Calculations on a (11-20)-oriented surface of NiRuSi4 (space group R-3m, No. 166) (7.7 Å thin film) with GGA-PBEsol yield an average nearest-neighbor distance ⟨d_NN⟩ of 2.347 Å, a vertical distance between the film's topmost and bottommost nuclei of 6.267 Å and a shortest interatomic distance of 2.303 Å.
Calculations on Pb4S2SeTe (space group C2/m) with GGA-PBE (remark: doubtful: it includes the strain energy of another functional's geometry) yield a formation enthalpy of -0.51 eV per atom.
With GGA-PBEsol, we obtain for a two-dimensional crystal of ordered AlTe0.5Se0.5 a valence band maximum below the vacuum level of 5.57 eV.
Calculations on Sb4S3Se3 (space group P21/m) with HSE06@PBE yield a computed E_g of 1.32 eV. Experimentally, Sb4S3Se3 (alloy, Pnma) has a band gap of 1.33 eV (nanostructure, optical absorption).
Calculations on a (010)-oriented surface of GaAl2In3P3As3 (space group Cm, No. 8) (18.4 Å thin film) with PET-OMAD-S (machine-learned potential) yield an E_surf of 0.73 J/m2.
Calculations on the (100) surface of Pt2GeSi (space group Pmn21) (7.3 Å film) with r²SCAN yield an average nearest-neighbor distance ⟨d_NN⟩ of 2.402 Å, a vertical distance between the film's topmost and bottommost nuclei of 5.837 Å and a shortest interatomic distance of 2.339 Å.
Calculations on wolfram with vdW-DF-cx yield an electronic density of states near the Fermi level (within about 0.4 eV) of 0.490 states/eV per atom.
With PET-OMAD-S+D3(BJ) (machine-learned potential), we obtain for Cd5SSe2Te2 (space group R3m, No. 160) a bulk modulus of 52 GPa.